Simulation summary

compound	symmetry	experiment	method	remark	result
Cs2AlAs3O12	R-3m	-	r2SCAN	-	ΔHf -1.36 eV/atom
Nd2Ti2O5Se2	I4/mmm	-	r2SCAN	4f moments left out	magnetization M 0.00 μ_B/atom
potassium tetraselenotungstate (K2WSe4)	Pnma	-	an optimally tuned hybrid with spin-orbit coupling	-	calculated energy band gap 2.36 eV
TlIF	C2/m	-	r2SCAN+rVV10	without LO-TO splitting	ω_max(Γ) 253 cm⁻¹
SrScHO2	P4/mmm	-	PBEsol, harmonic	-	minimum PBEsol ω_opt at Γ (< 0 if imaginary) -69 cm⁻¹; GGA-PBEsol frequency of the top Gamma-point phonon excluding the LO shift 1739 cm⁻¹; minimum phonon wavenumber over wave vectors that double the unit cell (DFT-PBEsol, negative when imaginary) -222 cm⁻¹; PBEsol frequency of the most unstable phonon mode (negative, or 0 if no mode is unstable) -222 cm⁻¹; highest phonon frequency calculated with PBEsol 1930 cm⁻¹
AuSbTe	C2/m	-	r2SCAN+D4	-	volume 26.0 Å³ per atom
Lu3Ru3GeAs2	P-62m	-	r2SCAN	-	volume 17.3 Å³ per atom
In2Zr3S8Br2	C2/m	-	r2SCAN+rVV10	-	ρ_calc 4.15 g/cm³; cohesive energy (E_coh) 4.79 eV/atom
Ta2Si3Te	Cmcm	-	r2SCAN+rVV10, for the best-conducting or the mean polarisation	above a zero of ε1 at 0.86 eV that is too damped to count	lowest plasmon excitation energy (polarization-averaged or polarized along the best-conducting direction) 19.90 eV
LiB6C	Amm2	-	r2SCAN	-	electronic part of the relative permittivity (εel) 7.22; frequency of the lowest Γ-point optical mode 121 cm⁻¹; maximum zone-center phonon frequency with LO-TO splitting 1580 cm⁻¹
Sn3BrF5	P21/c	-	r2SCAN	-	ρ_calc 5.01 g/cm³; E_hull (compound itself excluded from the hull) 7 meV/atom; cohesive energy (E_coh) 3.87 eV/atom
LiNbRhAl	F-43m	-	HSE06, on the structure from r2SCAN	-	optical dielectric constant ε∞ calculated with HSE06 22.64
BaSrSi4	P6/mmm	-	r2SCAN	-	magnetization M 0.00 μ_B/atom
BiCdO2I	I4mm	BiCdO2I (alloy, I4/mmm): band gap 2.52 eV (nanostructure, optical absorption edge)	HSE06	-	calculated lowest direct bandgap 2.83 eV
AcGa2	P6/mmm	-	PBEsol	-	ΔHf -0.66 eV/atom
tritin tetraoxide (Sn3O4)	C2/m	-	r2SCAN+rVV10	-	volume 16.2 Å³ per atom